DFT results

r²SCAN run on antifluorite Mg2Ge (Fm-3m) finished: shear modulus = 50 GPa, Young's modulus = 115 GPa [experimental value: shear modulus 46.9 GPa (single crystal, isotropic average of measured single-crystal elastic constants)]
r²SCAN run on Ga3BN4 (Pmn21) finished: shear modulus = 149 GPa, Young's modulus = 368 GPa
PBEsol run on tsumoite (bismuth monotelluride) finished: shear modulus = 23 GPa, Young's modulus = 57 GPa
r2SCAN+rVV10 run on NbW3 intermetallic (Fm-3m) finished: shear modulus = 130 GPa, Young's modulus = 340 GPa
r2SCAN+rVV10 run on Rb2Sb4S7 (P21/c) finished: shear modulus = 13 GPa, Young's modulus = 32 GPa
r²SCAN run on zinc(II) selenide (ZnSe) (P63mc) finished: shear modulus = 30 GPa, Young's modulus = 78 GPa [experimental value: ZnSe (F-43m): shear modulus 29.1 GPa, Young's modulus 67 GPa (polycrystal, standard CVD)]
r²SCAN run on NaCa3MgFeSi4O14 (P1) finished: shear modulus = 35 GPa, Young's modulus = 92 GPa
r2SCAN+rVV10 run on ordered Mg0.8Cd0.2Se (I-4) finished: shear modulus = 17 GPa, Young's modulus = 45 GPa
r²SCAN run on Ta6W5Fe intermetallic (Immm) finished: shear modulus = 90 GPa, Young's modulus = 240 GPa
r²SCAN run on NaCaBe2(BO3)2F (Cc) finished: shear modulus = 57 GPa, Young's modulus = 138 GPa
r²SCAN run on V2SiO5 (P-1) finished: shear modulus = 86 GPa, Young's modulus = 219 GPa
r²SCAN run on CuGeON (Pmc21) finished: shear modulus = 48 GPa, Young's modulus = 119 GPa
r²SCAN run on Ag2MgGeS4 (P-42m) finished: shear modulus = 18 GPa, Young's modulus = 48 GPa
r²SCAN run on lanthanum platinum phosphide (La2Pt3P) (Fmmm) finished: shear modulus = 30 GPa, Young's modulus = 84 GPa
r2SCAN+rVV10 run on BaSbO2Br (Cmcm) finished: shear modulus = 23 GPa, Young's modulus = 60 GPa
r²SCAN run on Sc2NS (P63/mmc) finished: shear modulus = 109 GPa, Young's modulus = 262 GPa
r2SCAN+U run on barium manganese iron oxide (BaMn2Fe4O11) (Cc) finished: shear modulus = 84 GPa, Young's modulus = 215 GPa
r²SCAN run on full-Heusler Co2ZrSn finished: shear modulus = 87 GPa, Young's modulus = 222 GPa
r²SCAN run on Ti2Re (P-3m1) finished: shear modulus = 75 GPa, Young's modulus = 199 GPa
r²SCAN run on Ta2MnFe3 (P63/mmc) finished: shear modulus = 103 GPa, Young's modulus = 260 GPa
r²SCAN run on δ′-niobium mononitride finished: shear modulus = 213 GPa, Young's modulus = 527 GPa [experimental value: NbN (hexagonal): Young's modulus 480 GPa; NbN (phase not stated): shear modulus 156 GPa (isotropic average)]
r²SCAN run on beta-lithium aluminide (Fd-3m) finished: shear modulus = 40 GPa, Young's modulus = 94 GPa
r2SCAN+rVV10 run on La3AsO (Pm-3m) finished: shear modulus = 31 GPa, Young's modulus = 84 GPa
r²SCAN run on thallium bismuth diselenide (TlBiSe2) (R-3m) finished: shear modulus = 22 GPa, Young's modulus = 55 GPa